Simulation summary

Crystal	Space group	System	Method	Remark	Result	experiment
Hg3CdS4	No. 121	-	derived from HSE06, and from the study of doping limits (r2SCAN+rVV10, against HSE06's band edges)	-	width of the Fermi-level window between the doping limits 1.67 eV	-
Ga2Si2O7	No. 14	carriers: electrons	HSE	-	smallest principal electron effective mass (HSE06) 0.39 mₑ; largest principal electron effective mass (HSE06) 0.49 mₑ; assured electron DOS mass mde calculated with the HSE06 hybrid functional 0.43 mₑ; Nv*K* (electrons, HSE06) 1; assured Fermi surface complexity factor for electrons from HSE06 1; minimum same-k energy spacing from the lowest conduction band to the next near the conduction band minimum in HSE06 1.66 eV	-
Na3Ga2(PO4)3	Ia-3d	-	HSE	-	theoretical smallest direct gap 6.48 eV	-
ThP2O7 (thorium pyrophosphate)	No. 29	-	r²SCAN	-	self-trapping energy of the electron polaron 1.22 eV; energy of the self-trapped electron level below the conduction band edge 2.59 eV; energy level below the CBM of an electron self-trapped on Th 2.59 eV	-
LuTi2N2	No. 71	-	r²SCAN	-	G 129 GPa; Young's modulus 310 GPa	-
Hf3GeSi5	No. 63	-	r²SCAN	-	formation energy from the elements -0.55 eV atom⁻¹	-
RbLi2Bi3Te3S3	No. 12	-	r2SCAN+rVV10	with spin-orbit coupling	formation energy with respect to competing phases 65 meV atom⁻¹	-
Ca2Pd2Sb	No. 71	-	GGA-PBEsol	-	volume per atom 22.0 A^3/atom	-
NaCaNd3GeS4(4 0 -1) surface	No. 8	-	r²SCAN	may be polar	specific surface energy 0.60 J/m^2	-
CsBaHf4Sb4N2	P4/mmm	-	r²SCAN	-	volume per atom 26.7 A^3/atom	-
SiS2 (silicon disulfide)	No. 43	-	HSE	-	theoretical bandgap 4.13 eV	-
BaGe (barium monogermanide)	No. 141	-	r2SCAN+rVV10	-	volume per atom 32.9 A^3/atom	BaGe (Cmcm): volume 32.45 Å³/atom (diffraction)